Simulation summary

Formula	Space group	System	Method	Remark	Result	expt.
K2MgH4	I4/mmm	biaxial ε∥ = +1.2%, (001) plane	SevenNet-0 (machine-learned potential)	-	average volume per atom 16.1 A^3/atom	unstrained K2MgH4 (I4/mmm): volume = 15.82 Å³/atom (diffraction)
BaSrHf2O6	Imm2	+2.25% shear strain between [100] and [010]	PBEsol	doubtful	hole effective mass mh* harmonically averaged over directions 2.455 m₀	-
CaHgF2I2	R-3m	-	PBE	-	average volume per atom 36.8 A^3/atom	-
silicon carbide	P3m1	uniaxial strain ε = +3% along [0001]	PBEsol	-	hole effective mass mh* harmonically averaged over directions 0.602 m₀; ΔE vs. the undeformed cell 15.01 meV atom⁻¹; uniaxial stress (tension positive) 15.22 GPa	unstrained SiC (6H, P63mc): hole mass = 1 m_e
NbCo5O8	R-3m	-	PBE+U	-	a-axis lattice constant 6.040 angstrom; c lattice constant 14.88 angstrom	-
ZrNbN2	P-6m2	biaxial ε∥ = -3%, (0001) plane	r2SCAN	-	calculated band-gap energy 0.00 eV	-
ZnSnO3	C2/m	-0.8% biaxial strain in the (100) plane	PBE	-	average volume per atom 12.7 A^3/atom	-
HfTaTi2O8	Pmmm	-	vdW-DF-cx	doubtful: the cells may be in different spin or electronic states, so their differences needn't come from the stated change	density of states N(E) averaged over approximately EF ± 0.4 eV 0.447 states/eV per atom	-
Ag2ZnSnS4	I-42m	+3.6% shear strain between [110] and [001]	PBE	-	mean nearest-neighbor separation 2.434 angstrom; shortest Sn–neighbor distance in the first coordination shell 2.451 angstrom; largest Sn–ligand distance in the first coordination shell 2.464 angstrom	-
NbReS4	-	two-dimensional structure	PBEsol	-	lowest zone-center optical phonon frequency (negative if imaginary) 145.2 cm-1	-
CrMoN2	Pmm2	-	PBEsol	-	speed of sound (shear waves, polycrystal) 4.944 km s⁻¹; ΘD (elastic) 790.1 K	-
gamma-TiFeH2	Cmmm	-	r2SCAN	-	total magnetic moment per atom 0.00 μB/atom	-